Within PET-MAD-S 1.6+D3(BJ) (machine-learned potential), ordered Zn₂ZrSi₀.₅Ge₀.₅N₄ (space group P1) is found to have a compression modulus of 169 GPa.

Vanadium-site tungsten (8-fold site) in Mn5Si3-type V₅Si₃ (1 in 20) was studied in DFT-r2SCAN, where its density of electronic states g(E) within roughly 0.4 eV on either side of the Fermi level equals 0.716 states/eV per atom, its spin polarization ratio near the Fermi energy equals 11.46 % and its largest atomic spin magnetic moment equals 0.804 μB.

Within DFT-PBE, TaN (space group P63/mmc) is found to have an a-axis length of 2.936 Å and a unit-cell edge length c of 11.73 Å.

Within DFT-r2SCAN, the (110) surface of InAl2N3 (space group Cmc21) (4.9 Å film) is found to have an ionization potential of 5.11 eV.

Within WC, a neutral germanium monovacancy in tetragonal GeO₂ (24-atom cell) is found to have a cell spin magnetic moment of 3.954 μB and a largest atomic spin magnetic moment of 0.582 μB.

Within GFN1-xTB (tight binding), silicon-site gallium in SiC (space group R3̄m) (12.5% Ga) is found to have a theoretical maximum gap around the Fermi energy of 0.373 eV and a theoretical energy gap between occupied and unoccupied states of 0.000 eV. In the lab, undoped SiC (2H, P63mc) shows a band gap of 3.3 eV (indirect).

The (001) surface of NiSb2 (space group Pnnm) (5.8 Å film) was studied in DFT-PBE, where its work function equals 4.50 eV.

Within PET-OMAD-S (machine-learned potential), neutral nitrogen in an interstitial position in AlB2-type VB₂ (24-atom cell, B-rich) is found to have an E_f of 4.34 eV.

Within DFT-r2SCAN, a (110) surface slab of Li (about 7 Å thick, with Ag for the outermost Li) is found to have a density of electronic states g(E) within roughly 0.2 eV on either side of the Fermi level of 0.321 states/eV per atom.

Neutral hydrogen in an interstitial position in rhombohedral graphite (C) (space group R3̄m) (under -0.75% of biaxial strain in the (0001) plane, 32-atom cell, from the pure elements) was studied in DFT (LDA) (remark: doubtful: it includes the strain energy of another functional's geometry), where its E_f equals 1.25 eV.

Within PBE0@PBE, a two-dimensional crystal of 2H-SnS₂ (5 layers) is found to have an ionization potential of 7.56 eV. Experiment gives SnS2 (P-3m1) an ionisation energy of 6.44 eV (single crystal, 300 K, slight surface contamination, possible band bending, XPS).

Within AM05, zincblende BP (space group F4̄3m) is found to have a theoretical maximum gap around the Fermi energy of 1.231 eV and a theoretical energy gap between occupied and unoccupied states of 1.231 eV. In the lab, it shows a band gap of 2.0 eV (zinc blende).

Within DFT-PBEsol, a two-dimensional crystal of SnPtS₄ is found to have an ionization potential of 6.02 eV.

The (001) surface of rocksalt PbTe (9.7 Å film) was studied in PW91 (remark: doubtful: it includes the strain energy of another functional's geometry), where its γ_surf equals 0.25 J/m^2.

A two-dimensional crystal of ordered W₀.₅Mo₀.₅O₃ (space group Pm) (2 layers) was studied in DFT-r2SCAN, where its theoretical energy band gap equals 1.00 eV.

Within DFT-PBE, ZnS (space group I-4m2) (under -1.5% of biaxial strain in the (001) plane) is found to have an a-axis length of 3.785 Å and a unit-cell edge length c of 5.540 Å.

Within DFT-PBEsol, the (0001) surface of hexagonal Gd2O3 (space group P-3m1) (5.8 Å film) is found to have a theoretical energy band gap of 2.94 eV. Measurements on bulk Gd2O3 (bixbyite, Ia-3) find a band gap of 5.3 eV.

Within DFT-PBE, C15b Laves phase MgCu₄Sn is found to have an a-axis length of 7.089 Å. When MgCu4Sn (F-43m) is measured, a = 7.044 Å (cubic, ordered Cu2Mg (C15) type, X-ray diffraction).

The (001) surface of beta-FeB (space group Pnma) (8.0 Å film) was studied in DFT (LDA), where its net spin moment equals 0.93 μB/atom.

Neutral oxygen in an interstitial position in AuSn₄ (space group C2/c) (30-atom cell) was studied in SCAN, where its density of electronic states g(E) within roughly 0.4 eV on either side of the Fermi level equals 0.369 states/eV per atom.

A sheet of InGaSe2 (space group P63mc) (2 layers) was studied in rSCAN (remark: doubtful), where its CBM depth below vacuum equals 4.25 eV.

Within PBE0@PBE, a neutral zinc-on-cadmium antisite defect in ordered Cd₀.₂₅Zn₀.₇₅O (space group P3m1) (32-atom cell) is found to have a theoretical maximum gap around the Fermi energy of 2.634 eV and a theoretical energy gap between occupied and unoccupied states of 2.634 eV. Measurements on Cd0.25Zn0.75O (alloy, P63mc) find a band gap of 2.46 eV (film, near-band-edge luminescence).

Sb substituting for Sn in a sheet of ZrSn2S6 (1 in 6) was studied in revPBE (remark: doubtful: it includes the strain energy of another functional's geometry), where its substitution energy E_sub equals 0.64 eV.

Within DFT-PBE, a neutral hafnium-on-zirconium antisite defect in HfZr₂N₃ (space group I4/mmm) (30-atom cell) is found to have a density of electronic states g(E) within roughly 0.4 eV on either side of the Fermi level of 0.326 states/eV per atom.

Within DFT-PBEsol, zirconium-site tantalum (next to 6 N) in Zr₃CN₂ (space group P3̄m1) (16.7% Ta) (remark: doubtful: differences from other cells or methods may come from unequal k-meshes, smearings or other settings) is found to have a density of electronic states g(E) within roughly 0.4 eV on either side of the Fermi level of 0.303 states/eV per atom.

Within PET-OMat-S+D3(BJ) (machine-learned potential), Zr₃S₄Se₂ (space group C2/m) is found to have an average volume per atom of 22.7 A^3/atom.

TlI (space group Cmcm) was studied in rev-vdW-DF2, where its a-axis length equals 4.595 Å, its unit-cell edge length b equals 12.94 Å, its unit-cell edge length c equals 5.244 Å, its ρ_calc equals 7.061 g/cm3, its ⟨dNN⟩ equals 3.341 Å and its mean interlayer distance equals 6.468 Å. In the lab, it shows a = 4.582, b = 12.92, c = 5.251 Å (diffraction, on the paper's own axes) and a density of 7.1 g/cm³ (298 K).

Within WC, SnGeSi4O12 (space group C222) is found to have an average electron effective mass of 1.96 m_0.

A (112̄0) surface slab of MoC (about 7 Å thick, with Si for the outermost C) was studied in DFT (LDA), where its work function equals 4.98 eV.

Within DFT (LDA), the (100) surface of IrNiSi2 (space group Pmn21) (7.0 Å film) (remark: doubtful: it includes the strain energy of another functional's geometry) is found to have a γ_surf of 2.33 J/m^2.

A neutral Sc vacancy in ScLiSn (space group F-43m) (24-atom cell) was studied in DFT-PBE, where its avg. 1NN radial relaxation around the defect (+ outward, − inward) equals -0.862 Å and its greatest distance moved by any host atom equals 0.862 Å.

Within DFT-PBE, Ti₂PtNiSi₄ (space group Pm) is found to have a ΔEf of -0.50 eV atom⁻¹.